Calculated properties

crystal  space group  case  measured  functional  remark  result
CaMn2O8  P-3m1, no. 164  -  -  r²SCAN+D3(BJ)  -  ρ 2.944 g/cm3; avg. NN distance rNN 1.655 Å; unit-cell parameter a 6.021 Å; mean bond length between the Ca site and its 6 nearest neighbours 2.327 Å
Y2NBi  P4/nmm, no. 129  -  -  DFT-PBEsol  -  elastic stiffness coefficient c33 134.9 GPa; elastic stiffness coefficient c44 21.16 GPa; ν_VRH 0.312
LuScGe2O7  C2, no. 5  -  -  SCAN  -  computed electronic band gap 4.61 eV
Pd2AgCu3  P4/mmm, no. 123  -  -  DFT-r2SCAN  -  formation energy per atom -0.07 eV per atom
LiScSn2O6  R3, no. 146  +2.4% uniaxial strain parallel to [0001]  -  rigid-ion Morse (force field)  -  mean atomic volume 11.7 Å3/atom
TiAuIn2  P4/mmm, no. 123  -3.6% strain along the [001] axis, no transverse cell relaxation  -  PET-OMat-S (machine-learned potential)  -  softest optical mode frequency at q = 0 (negative if unstable) 60.35 cm^-1
PbB2HfS6  R-3  -  -  MS-B86bl  -  mean atomic volume 22.5 Å3/atom
Li3MoO3F3  R3, no. 146  -  -  HSE06+BSE  -  binding energy of the lowest Q = 0 exciton 2.990 eV; lowest optically allowed excitonic transition energy 4.054 eV; n_BSE(589 nm) 1.817
ScP2  P6/mmm, no. 191  -  -  AM05  -  mean atomic volume 16.1 Å3/atom
HP1-SiS2  P21/c  +1.6% uniaxial strain along [010]  unstrained SiS2 (bulk chain structure of edge-sharing tetrahedra, Ibam): highest zone-centre phonon 630 cm⁻¹ (Raman)  rVV10  without LO-TO splitting  highest-frequency Γ mode without LO–TO splitting 568 cm^-1
SrAl2O4  P2_1, no. 4  -  refractive index 1.649 (at 589 nm, least principal value)  r²SCAN+D3(BJ)  -  softest optical mode frequency at q = 0 (negative if unstable) 72.14 cm^-1; ⟨ε∞⟩ 2.763; static refractive index n(0) averaged over directions 1.662
TaNiCu  P-6m2  -  -  MACE-MPA-0 (machine-learned potential)  -  elastic stiffness coefficient c44 54.78 GPa; ν_VRH 0.328; longitudinal sound velocity vl (polycrystalline) 4.795 km/s; S-wave velocity of the polycrystalline material 2.427 km/s; elastic Debye temperature θD 339.4 K